Calculated properties

r2SCANh gives Ag$_7$AsS$_6$ (P2$_1$3) a theoretical electronic band gap of 1.49 eV.
PBE0 gives KOH (P21/c) an atomic volume of 14.1 Å³/atom. In experiments on it, the volume is 14.04 Å³/atom (diffraction).
B3LYP gives cooperite (PtS) an a-axis length of 3.572 Å and a unit-cell parameter c of 6.143 Å. Measurements on PtS (P42/mmc) find a = 3.477 Å (tetragonal).
G0W0 from r2SCAN predicts that melilite-type Sr$_2$CdGe$_2$OS$_6$ (using the r²SCAN-relaxed structure) has a theoretical electronic band gap of 4.33 eV. Experimentally, it has a band gap of 2.95 eV (tetragonal).
PET-OMATPES (a learned potential that was trained on r2SCAN), at its own relaxed structure and not DFT's gives CeS (Fm$\bar{3}$m) an atomic volume of 24.4 Å³/atom. In experiments on it, the volume is 24.11 Å³/atom (diffraction).
B3LYP gives HgCl (I4/mmm) a theoretical electronic band gap of 4.31 eV. Measurements on HgCl (I4/mmm) find a band gap of 3.5 eV.
BLYP gives YInO$_3$ (P6$_3$cm) a theoretical minimum direct band gap of 2.17 eV.
optB86b-vdW predicts that LaAu2Ge2 (I4/mmm) has an a-axis length of 4.467 Å and a unit-cell parameter c of 10.467 Å. In experiments on it, a = 4.422, c = 10.45 Å (ThCr2Si2-type tetragonal, 300 K, powder XRD).
SCAN predicts that α-Cd3P2 (P42/nmc) has an a-axis length of 8.762 Å and a unit-cell parameter c of 12.294 Å. As measured, it has a = 8.75, c = 12.28 Å (Zn3P2 type).
HSE06+D3 predicts that Ru2VSi (Fm-3m) has a formation energy from the elements of -0.97 eV per atom.
GGA-PBEsol predicts that Bi$_2$MnTe$_4$ (R$\bar{3}$m) (remark: the highest of several in any direction) has a LO phonon frequency at Γ of 149 cm-1.
G0W0 from r2SCAN predicts that Sn$_2$P$_2$Se$_6$ (P2$_1$/c) (at the r2SCAN+rVV10 geometry) has a theoretical electronic band gap of 1.99 eV. In experiments on Sn2P2Se6 (P21/c), the band gap is 1.73 eV (single crystal).
SCAN gives palmierite-type Sr$_3$(PO$_4$)$_2$ a formation energy from the elements of -3.19 eV per atom. In experiments on it, the formation enthalpy is -4129 kJ/mol (298 K).
HSE06+D3 gives orthorhombic PdSe2 (Pbca) an atomic volume of 20.9 Å³/atom. When it is measured, the volume is 21.20 Å³/atom (diffraction).
LC-ωPBE predicts that Ga$_2$Sn$_2$S$_5$ (Pna2$_1$) (using the r²SCAN-relaxed structure) has a theoretical electronic band gap of 6.60 eV. When Ga2Sn2S5 (orthorhombic) is measured, the band gap is 2.14 eV.
PBE0 predicts that distorted inverse spinel LiCuVO$_4$ has a formation energy from the elements of -1.95 eV per atom.
MS2 gives cubic SrCl$_2$ a bulk modulus B$_0$ of 38 GPa. In experiments on it, the bulk modulus is 36.2 GPa.
r2SCAN+rVV10 predicts that alpha-NaFeO2-type KBiSe$_2$ has a formation energy from the elements of -0.93 eV per atom.
HSE06 hybrid DFT predicts that ZnSnSb2 (I-42d) has a theoretical electronic band gap of 0.49 eV. Experiment gives ZnSnSb2 (I-42d) a band gap of 0.4 eV (chalcopyrite, 298 K).
HSE06 hybrid DFT gives Y$_3$Ga$_5$O$_{12}$ (Ia$\bar{3}$d) (using the r²SCAN-relaxed structure) a theoretical minimum direct band gap of 5.35 eV. Measurements on Y3Ga5O12 (Ia-3d) find an optical gap of 5.93 eV (8 K, host exciton peak).
HSEsol predicts that TiOCl (Pmmn) (remark: in its own antiferromagnetic order) has a net spin moment of 0.00 Bohr magnetons per atom.
revPBE+D3 gives LaNiC$_2$ (Amm2) an atomic volume of 13.6 Å³/atom.
vdW-DF3-opt2 predicts that Mn$_3$B$_4$ (Immm) has a net spin moment of 0.29 Bohr magnetons per atom.
r2SCAN+rVV10 with independent particles and r2SCAN+rVV10's gap predicts that chalcopyrite ZnSnAs$_2$ (at the r2SCAN+rVV10 geometry) has a high-frequency dielectric constant of 14.1. Experimentally, it has an electronic permittivity of 13 (in the basal plane).